Simulation summary

Task: estimate the PET-OMAD-S (machine-learned potential) result for Al4N2AsSb (space group Pmm2) (+2% biaxial strain in the (100) plane) (remark: doubtful: it relaxed to a cell whose proportions differ from the given one's by over 8%).
Answer: mean atomic volume 17.0 Å³/atom

Q: What does r²SCAN give for MgPb₃Se₂Te₂ (space group No. 65)?
A: The strong optical absorption onset E_onset at 10 μm⁻¹ is 1.851 eV, the reflectance at 589 nm is 49.61 %, the n at 589 nm is 5.508, the optical extinction coefficient at a wavelength of 589 nm is 1.169, the n at 193 nm is 1.360 and the optical extinction coefficient at a wavelength of 193 nm is 1.449.

Task: estimate the PET-MAD-S 1.6 (machine-learned potential) result for the thallium zinc fluoride Tl₂ZnF₄ (space group No. 139) (+2% biaxial strain parallel to (001)).
Answer: mean atomic volume 17.1 Å³/atom

Task: estimate the HSE06 result for the cobalt chromium gallium oxide Co₂CrGaO₆ (space group No. 146) (+1.6% biaxial strain in (0001), no Poisson relaxation).
Answer: calculated VBM–CBM gap 2.81 eV

Task: estimate the r²SCAN result for Ag2HfSO6 (space group R3).
Answer: calculated VBM–CBM gap 1.10 eV

Q: What does PBEsol give for L12-ordered CoPt₃ (+2% biaxial strain parallel to (110))?
A: The mean atomic volume is 14.4 Å³/atom.
Experiment gives unstrained CoPt3 (Pm-3m) a volume of 14.06 Å³/atom (diffraction).

Task: estimate the r2SCAN+D3(BJ) result for C₅H₉NO₆S (space group No. 2) (-1.5% strain applied along the [001] axis).
Answer: calculated VBM–CBM gap 3.40 eV

Q: What does HSE06 give for the yttrium scandium aluminum oxide Y₂ScAlO₆ (space group No. 12)?
A: The mean atomic volume is 11.2 Å³/atom.

Q: What does HSE12 give for Sc2PSe (space group Pmmn) (+0.75% biaxial strain in the (001) plane)?
A: The DOS within ~0.2 eV of EF is 0.240 states/eV per atom, the E_strained − E_unstrained is 1.462 meV per atom and the half-trace of the in-plane stress tensor (compression negative) is 1.557 GPa.

Task: estimate the BEEF-vdW result for the lanthanum copper oxide LaCuO₃ (space group No. 167).
Answer: mean atomic volume 12.0 Å³/atom
As measured, it has a volume of 11.54 Å³/atom (diffraction).

Q: What does HSE03 give for the Rh-Zn-Ni-Bi compound Rh₂ZnNiBi₈ (space group No. 139)?
A: The DOS within ~0.4 eV of EF is 0.313 states/eV per atom.

Task: estimate the SevenNet-0 (machine-learned potential) result for Sn2PbSi5 (space group Cmm2) (remark: doubtful: it relaxed to a cell whose proportions differ from the given one's by over 8%).
Answer: mean atomic volume 26.3 Å³/atom

Q: What does r2SCAN+rVV10 give for MnPt2Co3 (space group C2/m)?
A: The mean atomic volume is 13.1 Å³/atom.

Task: estimate the GFN1-xTB (tight binding) result for Ge2Si5C (space group P3m1).
Answer: mean atomic volume 19.8 Å³/atom

Task: estimate the PBEsol result for Al₇AsSb₆ (space group No. 119).
Answer: calculated VBM–CBM gap 0.89 eV

Task: estimate the SOGGA result for Hg3ZnSe4 (space group Amm2).
Answer: mean atomic volume 26.9 Å³/atom

Task: estimate the PET-OMAD-S (machine-learned potential) result for the Zr-Rh-Pt compound Zr₃Rh₂Pt (space group No. 123).
Answer: enthalpy of formation -0.80 eV/atom

Task: estimate the PBEsol result for the yttrium hafnium cobalt germanide YHfCoGe₂ (space group No. 119).
Answer: D_calc 8.648 g/cm3, average nearest-neighbor distance 2.630 Å, lattice parameter a 3.994 Å, unit-cell edge length c 11.35 Å and average of the 4 shortest interatomic distances from the Hf site 2.560 Å

Q: What does AM05 give for the barium copper chromium arsenide BaCuCrAs₂ (space group No. 119) (spiral order, spins rotating in 120° steps)?
A: The total magnetic moment per atom is 0.00 μ_B/atom.

Q: What does HSE06 give for the Pd-Al compound Pd₂Al₃ (space group No. 194)?
A: The mean atomic volume is 16.9 Å³/atom.

Q: What does r2SCAN+D3(BJ) give for W4Se5S3 (space group Cm) (+0.75% uniaxial strain along [010])?
A: The maximum distance from S to its first-shell neighbors is 2.414 Å and the mean transverse strain ε_trans is -0.135 %.

Q: What does PET-OMat-S (machine-learned potential) give for Mg₄NiRhPd₂Sb₄ (space group No. 23)?
A: The bulk elastic modulus is 72 GPa.

Task: estimate the HSE06 result for Nb (space group Im-3m) (-3% uniaxial strain along [001]).
Answer: DOS within ~0.2 eV of EF 1.274 states/eV per atom and mean carrier speed at the Fermi energy 6.487 10⁵ m/s

Q: What does PBEsol give for Sc2Al3SiGe (space group P-1) (P-1 order with 100% unlike pairs)?
A: The mean atomic volume is 17.0 Å³/atom.